Formula  Symmetry  Case  Theory  Volume [Å³/atom]  measured
TaCo3  R-3m, No. 166  -  EAM (force field)  12.3  volume = 12.21 Å³/atom (diffraction)
ZrRuSi  P-62m, No. 189  -  r²SCAN  15.9  volume = 15.78 Å³/atom (diffraction)
WSn3S7Te  Pm, No. 6  -  rev-vdW-DF2  23.5  -
Na5NpO6  C2/m, No. 12  +0.75% biaxial strain in the (100) plane  GGA-PBEsol  13.1  unstrained Na5NpO6 (C2/m): volume = 13.07 Å³/atom (298 K, diffraction)
oxammite (C2H10N2O5)  -  -  rVV10  8.1  volume = 8.12 Å³/atom (diffraction)
Ruddlesden–Popper Sr3V2O7  I4/mmm, No. 139  +3.6% uniaxial strain along [100]  CHGNet 0.3.0 (machine-learned potential)  13.2  -
CdHg3Mg4S2Se6  Cm, No. 8  +2% uniaxial strain along [010]  r²SCAN  27.1  -
Ag6HgGa  P4/mmm, No. 123  -  LDA  16.5  -
YCuCoP2  I-4m2, No. 119  -  LDA  13.5  -
C18H8N4Te2  C2/m  -  HSE06+D3(BJ)  10.8  -
ordered Al0.625Ga0.375N  C222, No. 21  -  PET-OMat-S (machine-learned potential)  8.9  -
eta-AuSn4  Ccce  -  r²SCAN  25.5  AuSn4 (Aea2): volume = 24.84 Å³/atom (diffraction)
ordered Sn0.8Ge0.2Te  I4, No. 79  -  r²SCAN  31.6  -
CH8AsN3O4  P21/c, No. 14  at 8 GPa  r2SCAN+D3(BJ)-ATM  7.3  CH8AsN3O4 (P21/c) at ambient pressure: volume = 9.58 Å³/atom (295 K, diffraction)
rutile ruthenium(IV) oxide  -  -  r²SCAN  10.4  volume = 10.45 Å³/atom (diffraction)
VSi4C4Sn  Cm  -  GGA-PBEsol  11.9  -